Cu2ZnBr4 [P-42m, No. 111] was studied in DSH, where its computed band gap equals 4.06 eV. A (100) film of Cr4Ru (about 10 Å thick ({210} on the underlying cubic axes), with W for the outermost Cr) was studied in DFT (LDA), where its computed band gap equals 0.00 eV. Within DFT (LDA), MgGa5 [C2/m] is found to have a computed band gap of 0.00 eV. Within DFT-HSE06, a (010) film of MnB4 (about 11 Å thick, with Al for the outermost B) is found to have a computed band gap of 0.00 eV. The (100) surface of CsYbI3 [Pnma] (8.6 Å film) was studied in HSE12 (remark: 4f levels left out), where its computed band gap equals 4.92 eV. Within DFT-PBEsol, the (100) surface of Ir8Rh [I4/mmm, No. 139] (4.1 Å film) is found to have a computed band gap of 0.00 eV. Within DFT-HSE06, the (101) surface of VPd5Cu4 [P4/mmm, No. 123] (11.8 Å film) is found to have a computed band gap of 0.00 eV. Within GW (G0W0@r²SCAN), HfZr2TiS6O2 [C2, No. 5] is found to have a computed band gap of 1.89 eV. The (11-20) surface of InCrO2 [R-3m, No. 166] (6.0 Å film) was studied in DFT-r2SCAN (remark: doubtful: the gap is so narrow that the bands may be crossed or inverted), where its computed band gap equals 0.08 eV. La4RhIn [C2/c] was studied in HISS, where its computed band gap equals 0.00 eV. The (001) surface of CaLaCuTe3 [P21/m, No. 11] (9.6 Å film) was studied in r²SCAN+rVV10, where its computed band gap equals 1.00 eV. The (10-10) surface of FeGa2Al6 [P-62m, No. 189] (6.1 Å film) was studied in MS-B86bl, where its computed band gap equals 0.00 eV. HfAgZn [P-6m2, No. 187] was studied in HSEsol+SOC, where its computed band gap equals 0.00 eV. Within rVV10, a sheet of HgPH3 [P21/m, No. 11] (3 layers) is found to have a computed band gap of 1.99 eV. Within DFT-r2SCAN, MgMn5Se6 [P-62m, No. 189] is found to have a computed band gap of 0.62 eV. Ni2MnFe [P4/mmm] was studied in DFT-HSE06, where its computed band gap equals 0.00 eV. Within DFT-HSE06, the (100) surface of FeCoPtNi [I-4m2, No. 119] (3.7 Å film) is found to have a computed band gap of 0.00 eV. The (110) surface of Hf3TaRh2 [P4/mmm, No. 123] (4.6 Å film) was studied in DFT-PBEsol, where its computed band gap equals 0.00 eV. A (10-10) film of Sr2LaAg6 (about 14 Å thick ({11-20} on the underlying hexagonal axes), with Cu for the outermost Ag) was studied in DFT-HSE06, where its computed band gap equals 0.00 eV. ScZr4N5 [I4/m, No. 87] was studied in DFT-r2SCAN, where its computed band gap equals 0.00 eV. Within HISS+SOC, the (001) surface of SrScAgTe3 [P21/m, No. 11] (9.5 Å film) is found to have a computed band gap of 1.89 eV. delta-UO3 was studied in DFT-PBEsol, where its computed band gap equals 1.65 eV. When it is measured, the band gap is 2.17 eV (experimental value quoted from Idriss). Within DFT-HSE06, the (001) surface of VOF [P41212, No. 92] (6.1 Å film) is found to have a computed band gap of 2.24 eV. In6GaSn2 [C2/m, No. 12] was studied in DFT-HSE06, where its computed band gap equals 0.00 eV.